DFT results

Compound & Symmetry & Theory & V/N [Å^3/atom] & measured \\
\hline
triclinic Cu$_{4}$Co$_{5}$O$_{9}$ & P1 & r2SCAN+U & 9.8 & - \\
tetragonal Pt$_{3}$Ag & I4/mmm & r²SCAN & 15.7 & Pt3Ag (Pm-3m): volume 14.83 Å³/atom (diffraction) \\
K3Li7Be10P10 & Pm & r2SCAN+rVV10 & 16.8 & - \\
hexagonal LiMgPtP & P6$_{3}$mc & GGA-PBE & 15.6 & - \\
rhombohedral Ni$_{3}$Te$_{2}$S$_{2}$ & R-3c & r²SCAN & 18.1 & - \\
hexagonal mercury(II) sulfide & P6$_{2}$22 & GGA-PBE & 23.9 & HgS (F-43m): volume 25.05 Å³/atom (diffraction) \\
BeOsB3 & R3m & r²SCAN & 8.5 & - \\
monoclinic K$_{2}$H$_{2}$S$_{3}$O$_{11}$ & C2 & r2SCAN+rVV10 & 14.4 & - \\